First-principles data

* GaInN<sub>2</sub> (R3m, #160): HSE06@PBE calculated band gap 1.17 eV [observed: In0.5Ga0.5N (alloy, wurtzite, P63mc): band gap 1.75 eV (film, 295 K, optical absorption)]
* VRuN (P4/nmm, #129): GGA-PBEsol calculated band gap 0.00 eV
* CdCl<sub>2</sub> (R-3m, #166): PBE+D3 calculated band gap 3.43 eV [observed: band gap 6.4 eV (single crystal, near-normal-incidence reflectance)]
* Al3Ag (P4/mmm): GGA-PBEsol calculated band gap 0.00 eV
* cubic BAs, at p = 12 GPa: GW (G₀W₀@PBE) calculated band gap 1.70 eV [observed: BAs (zincblende, F-43m) at ambient pressure: band gap 1.83 eV (single crystal, UV-Vis transmission)]
* TiTaNbC<sub>3</sub> (I4mm, #107): r²SCAN calculated band gap 0.00 eV
* alpha-quartz SiO<sub>2</sub>: HSE06@PBE calculated band gap 7.67 eV [observed: band gap 9.0 eV (quartz, approximate)]
* GaAl<sub>2</sub>N<sub>3</sub> (P3m1, #156): GGA-PBE calculated band gap 2.83 eV [observed: GaAl2N3 (alloy, P63mc): band gap 4.87 eV (film, optical transmittance and reflectance)]
* zinc-blende GaAs, under uniaxial strain of +1.5% in the [001] direction: GGA-PBE (remark: doubtful: the gap is so narrow that the bands may be crossed or inverted) calculated band gap 0.06 eV [observed: unstrained GaAs (zincblende, F-43m): band gap 1.43 eV]
* GaBPSb (P3m1, #156), ε<sub>biax</sub> = +4.5% in the (0001) plane: PBE0@PBE calculated band gap 1.41 eV
* half-Heusler ZrCoSb: GW (G₀W₀@PBE) calculated band gap 1.33 eV
* cubic ZnIn2S4 (Fd-3m): MS2 calculated band gap 1.80 eV [observed: band gap 2.4 eV (spinel, 80 K, photoluminescence and resonant Raman)]
* LiScS<sub>2</sub> (R-3m, #166): HSE calculated band gap 2.45 eV
* Ca<sub>2</sub>NCl (R-3m, #166): LAK calculated band gap 2.85 eV
* rock-salt BaS (Fm-3m), at 4 GPa: PBE0 calculated band gap 3.72 eV [observed: BaS (rock salt, Fm-3m) at ambient pressure: band gap 3.8 eV]
* Al<sub>2</sub>PSb (P-4m2, #115), under uniaxial strain of +2.4% in the [110] direction: PBE0 calculated band gap 1.82 eV